Calculated properties

At the DFT-HSE06 level, Cd2Mn6CN [#123] shows a computed VBM–CBM gap of 0.00 eV. At the DFT (LDA) level, InAl3 [#139] (under biaxial strain of +2% in the (001) plane, other dimensions fixed) shows a lowest zone-center optical phonon frequency (negative if imaginary) of 110.8 cm⁻¹. At the DFT-PBEsol level, ZnMg3O4 [#65] shows a ρ of 4.448 g/cm³, a mean nearest-neighbour distance of 2.102 Å, a lattice parameter along the a axis of 5.971 Å, a cell length b of 8.453 Å, a unit-cell edge length c of 2.992 Å and a minimum nearest-neighbour distance for Zn of 2.133 Å. According to revPBE, B1 zirconium nitride has a volume per atom of 12.3 Å^3/atom. When ZrN (Fm-3m) is measured, the volume is 11.99 Å³/atom (diffraction). According to DFT-PBEsol, a freestanding sheet of Pb2SSe (+2% uniaxial strain along the shortest lattice vector) has a lattice parameter along the a axis of 4.337 Å, a cell length b of 4.204 Å, a mean nearest-neighbour distance of 2.720 Å, a z_max − z_min of the atomic positions of 2.773 Å, a shortest bond length from Se to its first coordination sphere of 2.773 Å and a d_max from Se to its first coordination shell of 3.027 Å. According to PW91, Fe3Mn [#25] (under biaxial strain of +1.6% in the (010) plane, other dimensions fixed) has a D(E) averaged from about 0.2 eV below to about 0.2 eV above E_F of 1.144 states/eV per atom, an avg. Fermi velocity v_F of 2.974 10⁵ m/s, a total energy per atom referenced to zero strain of 9.608 meV per atom and a ⟨σ_∥⟩ (tension positive) of 9.578 GPa. According to AM05, MoCrN2 [#164] has an E_form of -0.76 eV atom⁻¹. At the DFT (LDA) level, GaAl5P6 [Cm] (-2.4% uniaxial strain along [010], other dimensions held) (remark: doubtful) shows an electron effective mass m* of 0.32 mₑ. At the HSE06@PBE level, ZrSiC2 [#160] (under uniaxial strain of +1.6% in the [0001] direction) shows a computed min. direct gap of 1.774 eV. According to GFN1-xTB (tight binding), WSSe [#164] (under uniaxial strain of +2.4% in the [1-100] direction) has a total energy per atom referenced to zero strain of 5.657 meV per atom and an axial stress under uniaxial loading (tensile positive) of 4.108 GPa. According to DFT-PBEsol, Ca5Zn2O7 [C2/m] has an electron effective mass m* of 0.40 mₑ. At the PBE+D3 level, LaNaAsI [#123] (remark: doubtful) shows a second-order elastic constant C44 of 14.75 GPa, a Poisson's ratio (Voigt–Reuss–Hill average) of 0.263, a longitudinal sound velocity v_l (polycrystalline) of 3.939 km s⁻¹, a transverse sound velocity v_t of the polycrystalline aggregate of 2.233 km s⁻¹ and a Debye temperature from elastic constants of 236.5 K. At the HSE06@PBE level, NbTaY2O8 [#71] (external pressure of 20 GPa) shows a computed VBM–CBM gap of 4.56 eV. According to DFT-PBE, Al5Cu3Co2 [#123] (in the Pt2Cu3Al5 lattice) has a mean nearest-neighbour distance of 2.611 Å and an average Co-site bond length (14 nearest neighbors) of 2.787 Å. According to DFT-PBEsol, SrLaFe2O6 [P4/mmm] (spins ferromagnetic) has a total magnetic moment per atom of 0.63 μ_B/atom. At the DFT-r2SCAN level, AlGaIn2Sb4 [#8] ((001) biaxial strain, ε = +4.5%) shows a volume per atom of 33.8 Å^3/atom. According to DFT-HSE06, Ag3PS4 (silver thiophosphate) [#31] has a computed VBM–CBM gap of 2.27 eV. In the lab, it shows a band gap of 2.43 eV (powder, diffuse reflectance). At the DFT-PBE level, Zn3SSeTe [P3m1] shows a Debye temperature from elastic constants of 263.9 K. According to DFT-PBEsol, Al2ScYN4 [#12] has an E_form of -1.53 eV atom⁻¹. According to DFT-PBE, matlockite-type SrFBr [#129] (remark: without LO-TO splitting) has a highest Γ-point phonon frequency of 277 cm⁻¹. At the PET-OMat-S (machine-learned potential) level, PbSrH4 [#187] shows an E_form of -0.02 eV atom⁻¹. At the DFT-PBE level, ZnCd3Se4 [#4] (under uniaxial strain of +1% in the [001] direction) shows an electron effective mass m* of 0.08 mₑ. According to DFT-PBE, YLa3O6 [#156] ((0001) biaxial strain, ε = +1%) has a total energy per atom referenced to zero strain of 2.083 meV per atom and a ⟨σ_∥⟩ (tension positive) of 2.165 GPa. According to DFT-PBE, InLuSi2O7 [#5] has an electron effective mass m* of 0.45 mₑ. At the TPSS level, Heusler GaMnCo2 (external pressure of 12 GPa) shows a D(E) averaged from about 0.2 eV below to about 0.2 eV above E_F of 0.481 states/eV per atom, an avg. Fermi velocity v_F of 2.195 10⁵ m/s, a spin polarization ratio near the Fermi energy of 79.39 % and a largest local magnetic moment (spin contribution) of 2.568 μ_B. Measurements on GaMnCo2 (L21, Fm-3m) at ambient pressure find an ordered moment of 3 μB (for Mn). At the rSCAN level, AgAu [#194] shows a D(E) averaged from about 0.2 eV below to about 0.2 eV above E_F of 0.260 states/eV per atom. According to DFT-PBEsol, β-LiAsSe2 has an E − E(C2/m) of -11.80 meV per atom. At the DFT-PBE level, CO2 (carbon dioxide) [#154] shows an E − E(P41212) of 93.52 meV per atom. According to DFT-PBEsol, Hf4AlGa [P4/mcc] has a computed VBM–CBM gap of 0.00 eV. At the DFT-r2SCAN level, B1 strontium selenide shows a harmonic mean of the directional hole effective masses of 0.467 mₑ and a melting temperature of 2485 K. When SrSe (Fm-3m) is measured, the melting point is 1873 K (phase diagram). According to vdW-DF-cx, Ta2SiGe [#71] (remark: doubtful: it includes the strain energy of another functional's geometry) has an E_form of -0.16 eV atom⁻¹. According to DFT (LDA), PdCo3 [#25] has a D(E) averaged from about 0.2 eV below to about 0.2 eV above E_F of 0.805 states/eV per atom, an avg. Fermi velocity v_F of 3.133 10⁵ m/s, a spin polarization ratio near the Fermi energy of -61.08 % and a largest local magnetic moment (spin contribution) of 1.658 μ_B.